DFT-PBEsol predicts that Hf3TaTi4Si8 in Pm has an E$_f$ of -0.8 eV atom⁻¹.
hybrid DFT (HSE06) gives ordered AlP$_{0.5}$As$_{0.5}$ in R3m a calculated lowest direct bandgap of 2.923 eV.
Stillinger-Weber (force field) predicts that zinc-blende ZnS in F-43m has a cell volume per atom of 20 Å^3/atom. As measured, it has a volume of 19.09 Å³/atom (diffraction).
SevenNet-l3i5 (machine-learned potential) gives Ge3 N8 Si2 Sn1 in Pm a bulk modulus B$_0$ of 140 GPa.
DFT (r2SCAN) gives Ca2 O6 Ti1 Zr1 in P4/mmm (at 4 GPa) an effective mass of electrons of 0.62 m0.
RPBE predicts that C2 Hf2 N1 Zr1 in P3m1 (remark: doubtful: it includes the strain energy of another functional's geometry) has an E$_f$ of -1.2 eV atom⁻¹.
DFT-PBEsol predicts that Ag1 Al1 Te2 in Pm (+1.5% uniaxial strain along [100]) has a cell volume per atom of 27 Å^3/atom. Experiment gives unstrained Ag1 Al1 Te2 (I-42d) a volume of 29.31 Å³/atom (diffraction).
HSE06@PBE gives a 2D slab of Mo1 Te2 (+1.5% uniaxial strain in its plane, at right angles to a shortest lattice vector) a calculated lowest direct bandgap of 1.646 eV.
DFT-PBEsol gives Ba2 La1 O6 Ta1 in R-3 a calculated lowest direct bandgap of 3.704 eV.
DFT (r2SCAN) predicts that InS in Pnma has a calculated E$_g$ of 0.0 eV. Experimentally, InS (Pnnm) has a band gap of 1.9 eV (single crystal, 300 K, optical measurements).
WC gives Ba4PbSn5O15 in P4/mmm (remark: doubtful: the gap is so narrow that the bands may be inverted) a harmonic average of the effective mass of holes over crystal directions of 1.714 m0.
DFT-PBE gives As3 B1 In2 in P3m1 an electronic density of states near the Fermi level (within about 0.2 eV) of 0.066 states/eV per atom.
DFT-PBEsol predicts that In4AlBN6 in P3m1 has an E$_f$ of -0.2 eV atom⁻¹.
DFT-PBEsol predicts that Ga1 Li1 O2 in Cmmm has a lowest optical phonon frequency at Γ (imaginary shown as negative) of 66.80 cm^-1.
DFT (LDA) gives S2 Se1 Te2 Zn5 in F222 a cell volume per atom of 23 Å^3/atom.
PBE+D3(BJ) gives As3Se2S in P-3m1 (at 5 GPa) an electronic density of states near the Fermi level (within about 0.2 eV) of 0.479 states/eV per atom.
hybrid DFT (HSE06) gives B1 Ga5 N4 P2 in P3m1 a calculated E$_g$ of 0.0 eV.
DFT-PBE predicts that Ba1 Ca1 Mn2 O6 in P-6m2 (remark: not the ground state) has a cell parameter a of 5.568 Å, a lattice parameter c of 4.900 Å, a ρ$_{calc}$ of 4.837 g/cm3 and an average nearest-neighbor distance ⟨d$_{NN}$⟩ of 2.090 Å.
DFT (LDA) gives S7 Se1 V1 W3 in P3m1 (+2.4% biaxial strain in the (0001) plane, other dimensions held) an electronic density of states near the Fermi level (within about 0.4 eV) of 0.193 states/eV per atom, a near-E$_F$ spin polarization of -17.08 % and a maximum local spin moment of 0.600 μ_B.
DFT-PBE predicts that Pb3 Se1 Sn2 Te4 in Cm (remark: doubtful: the gap is so narrow that the bands may be inverted) has an effective mass of electrons of 0.30 m0.
AM05 gives In1 Nb1 O6 Pb2 in Amm2 a cell volume per atom of 14 Å^3/atom.
PET-MAD-S 1.6+D3(BJ) (machine-learned potential) gives Al4 S1 Se2 Te1 in R3m a bulk modulus B$_0$ of 29 GPa.
AM05 gives Ga1 In1 O4 Zn1 in R3m (+2% uniaxial strain along [11-20]) a cell volume per atom of 12 Å^3/atom.
DFT (r2SCAN) predicts that Co1 Ni2 Pt1 Si4 in Pm has a distance from cobalt to the closest atom in its first coordination shell of 2.283 Å and a longest Co–neighbour distance in the first coordination sphere of 2.809 Å.